Calculated properties

Bi2CuO4 (100) surface (space group I4/mmm), 9.8 Å thick film; HISS; work function: 5.0 eV; vs measured: Bi2CuO4 (P4/ncc): work function = 5.79 eV (film, UPS secondary-electron cutoff)
gahnite (ZnAl2O4), As substituting for Al (As_Al), substitution level 1/16; DFT-r2SCAN; lattice constant a: 8.127 Å; mean distance from the doped site to its 6 nearest neighbours: 2.115 Å; change in volume per atom: 1.804 %
Rh3Ni (space group Pm-3m); DFT-HSE06; calculated band gap: 0.0 eV
ZrV15C8S8 (space group P3m1); DFT-HSE06; density of states within about 0.4 eV of the Fermi level: 0.441 states/eV per atom
Ba2AuSb (space group Fm-3m); DFT-PBEsol; calculated smallest direct gap: 0.852 eV
LaYTaNbO8 (space group C2); DFT-r2SCAN; volume: 13 Å³/atom
Mn5FeCo6 (010) surface (space group Cmmm), 6.0 Å thick film; MEAM (force field); surface energy: 1.8 J/m2
Fe3As (0001) surface (space group P63/mmc), 10.5 Å thick film; r2SCAN+rVV10; net magnetic moment: 2.1 μB/atom
CaZnSbH (space group P3m1), neutral Zn-on-Ca antisite, 36-atom cell; v2-sregTM; calculated widest gap near the Fermi level: 0.462 eV; calculated gap between filled and empty levels: 0.462 eV
ordered Cd0.25Hg0.25Zn0.5Te0.75Se0.25 (space group Pm); Stillinger-Weber (force field); bulk modulus: 52 GPa
Pd2Ni6N (space group Fm-3m), (111) surface, 4.2 Å film; DFT-HSE06; work function: 5.1 eV
Sc2Pt4AlGe (space group Amm2); MACE-MPA-0 (machine-learned potential) (remark: without LO-TO splitting); highest zone-center phonon frequency: 349 cm-1
Nb5In2 (100) surface (space group C2/m), 14.9 Å thick film; DFT-HSE06; calculated band gap: 0.0 eV
ZrS2 (001) surface (space group Fd-3m), 7.7 Å thick film; MS-B86bl; calculated band gap: 0.9 eV; vs measured: bulk ZrS2 (phase not stated): band gap = 1.7 eV (bulk)
YGa5Al (space group P4/mmm); r2SCAN+SOC; density of states within about 0.4 eV of the Fermi level: 0.355 states/eV per atom
ordered Sn0.4Ge0.6Te (space group Cm), neutral Cu interstitial defect (Cu_i), cell size N_atoms = 40; DFT-r2SCAN (remark: doubtful: the result may have an error that comes from the set-up or the analysis); largest shift of a host atom: 0.690 Å
L10 VIr, Sb substituting for Ir (Sb_Ir), substitution level 1/16; SG4; density of states within about 0.4 eV of the Fermi level: 0.963 states/eV per atom
HfSnO4 (space group Pmn21), N substituting for O (N_O) (next to 2 Hf and 1 Sn), doped with 12.5% nitrogen; DFT (LDA); net spin moment of the cell: 1 μB; largest spin moment on one atom: 0.635 μB
MgNi3 (10-10) surface (space group P63/mmc), 8.9 Å thick film; EAM (force field); surface energy: 0.7 J/m2
CaMg2PAs (space group P3m1); r2SCANh; calculated band gap: 2.2 eV
KNaZnO2 (space group C2/c), (110) surface, 9.7 Å film; SCAN+rVV10; ionization energy: 3.1 eV
Mg4RhAu2Ag (space group R-3m), neutral vacant Mg site (Va_Mg) (next to 1 Ag, 4 Au, 6 Mg and 3 Rh), relative to the pure elements, supercell of 32 atoms; TPSS (remark: doubtful: it includes the strain energy of another functional's geometry); formation energy: 1.4 eV
SnGe2As4 (space group P-42m), Pb substituting for Sn (Pb_Sn), substitution level 1/4; optPBE-vdW (remark: doubtful: it includes the strain energy of another functional's geometry); substitution energy: 0.6 eV
HfZr3CN3 (space group P4mm), W substituting for Zr (next to 6 N), 1 in 12; DFT-HSE06 (remark: doubtful: it includes the strain energy of another functional's geometry); substitution energy: 4.3 eV
Sc4Au2AgGa (space group R-3m), neutral Ga-on-Ag antisite, 32-atom cell; r2SCAN+D3(BJ)-ATM+SOC; density of states within about 0.4 eV of the Fermi level: 0.709 states/eV per atom
Heusler LiNi2Ge, neutral antisite Ni on the Ge sublattice (Ni_Ge), cell size N_atoms = 32; rev-vdW-DF2; density of states within about 0.4 eV of the Fermi level: 0.659 states/eV per atom
FeSc2Ge2 (space group Immm); MACE-MPA-0 (machine-learned potential); volume: 17 Å³/atom
WGeSi (space group Fmm2), As substituting for Si (As_Si) (site 2 of 3), substitution level 1/12; DFT-r2SCAN; substitution energy: 1.0 eV
SrHfO3 (space group R-3c); DD-r2SCANH; calculated widest gap near the Fermi level: 6.869 eV; calculated gap between filled and empty levels: 6.869 eV; vs measured: SrHfO3 (cubic perovskite, Pm-3m): band gap = 6.1 eV
K2NiF4-type Ca2SiO4; B3PW91; calculated widest gap near the Fermi level: 6.418 eV; calculated gap between filled and empty levels: 6.418 eV
stannite-type Cu2ZnSiTe4, Co substituting for Zn (Co_Zn), substitution level 1/4; DFT-PBEsol; substitution energy: 1.4 eV
14H-PbI2; r2SCAN+rVV10; lattice constant a: 4.560 Å; lattice constant c: 49.39 Å; density: 6.024 g/cm³; mean distance to the nearest neighbour: 3.236 Å; mean spacing of the layers: 7.056 Å; vs measured: PbI2 (hexagonal, layered, P-3m1): density = 6.2 g/cm³